First-principles data

InGa2P3 [Cmc21] (+1% uniaxial strain along [100]) was studied in GFN1-xTB (tight binding), where its volume equals 23.5 Å³/atom.
Within MACE-MPA-0 (machine-learned potential), Rb2O6IBr [Cm] is found to have a volume of 20.4 Å³/atom.
Within PET-OMAD-S+D3(BJ) (machine-learned potential), Cd5Se2Te3 [I-4m2] is found to have a volume of 30.6 Å³/atom.
Within PBEsol, BaCdPF [P4/nmm] is found to have a volume of 21.7 Å³/atom.
Pb2SnTiO6 [Pmm2] was studied in PBE, where its volume equals 13.8 Å³/atom.
CrFeAl2Ge2 [P-4m2] was studied in PET-OMat-S (machine-learned potential), where its volume equals 15.0 Å³/atom.
YAgTe2 [P-421m] (-1% uniaxial strain along [110]) was studied in MACE-MPA-0 (machine-learned potential), where its volume equals 29.8 Å³/atom.
In the lab, LaSb (Fm-3m) shows a volume of 33.93 Å³/atom (diffraction). Within PET-OMat-S (machine-learned potential), rock-salt LaSb is found to have a volume of 35.1 Å³/atom.
Ga2AsSb [P-4m2] (at 2 GPa) was studied in PBE, where its volume equals 21.1 Å³/atom.
Within PBEsol, TaNb2Co3 [P4/mmm] (spins alternating (110) planes) is found to have a volume of 14.0 Å³/atom.
Within PBEsol, CoNiTi2O6 [R3] (+1% uniaxial strain along [0001]) is found to have a volume of 9.9 Å³/atom.
Within PET-MAD-S 1.6 (machine-learned potential), BC2As [Pmm2] (+2% biaxial strain in the (100) plane) is found to have a volume of 9.2 Å³/atom.